{"formula": "tetragonal YAl2Ge", "sg": "P4/mmm, #123", "xc": "r2SCAN meta-GGA", "shear modulus [GPa]": 45, "Young's modulus [GPa]": 113}
{"formula": "trigonal Cs2Al2Sb2O7", "sg": "P-3m1, #164", "xc": "r²SCAN+rVV10", "shear modulus [GPa]": 26, "Young's modulus [GPa]": 67}
{"formula": "MnMo2N3", "sg": "P4/mmm", "xc": "r2SCAN meta-GGA", "shear modulus [GPa]": 168, "Young's modulus [GPa]": 421}
{"formula": "B2O3", "sg": "Cc", "xc": "r²SCAN+rVV10", "shear modulus [GPa]": 41, "Young's modulus [GPa]": 100, "observed": "B2O3 (amorphous): Young's modulus 17 GPa; B2O3 (amorphous, glass): shear modulus 6.7 GPa (ultrasonic)"}
{"formula": "rhombohedral CsTe2O6", "sg": "R-3m, #166", "xc": "r2SCAN meta-GGA", "shear modulus [GPa]": 74, "Young's modulus [GPa]": 183}
{"formula": "CoO(OH)", "sg": "R3m", "xc": "r²SCAN+U", "shear modulus [GPa]": 67.8, "Young's modulus [GPa]": 177}
{"formula": "layered lithium chromite", "xc": "DFT (PBE)", "shear modulus [GPa]": 71.6, "Young's modulus [GPa]": 180}
{"formula": "AlB2-type CrB2", "sg": "P6/mmm", "case": "no spin", "xc": "r2SCAN meta-GGA", "shear modulus [GPa]": 172, "Young's modulus [GPa]": 434, "observed": "CrB2 (P6/mmm): shear modulus 175 GPa (single crystal, 300 K, rectangular parallelepiped resonance), Young's modulus 540 GPa"}
{"formula": "ScHfIr8", "sg": "P4/m", "xc": "r2SCAN meta-GGA", "shear modulus [GPa]": 156, "Young's modulus [GPa]": 394}
{"formula": "hexagonal YbMgGe", "sg": "P-62m, #189", "xc": "r2SCAN meta-GGA", "shear modulus [GPa]": 47.1, "Young's modulus [GPa]": 111}
{"formula": "monoclinic NaCd2F5", "sg": "C2/c, #15", "xc": "r2SCAN meta-GGA", "shear modulus [GPa]": 19, "Young's modulus [GPa]": 53}
{"formula": "tetragonal Ba2CoNbO6", "sg": "I4/mmm, #139", "xc": "r²SCAN+U", "shear modulus [GPa]": 87, "Young's modulus [GPa]": 218}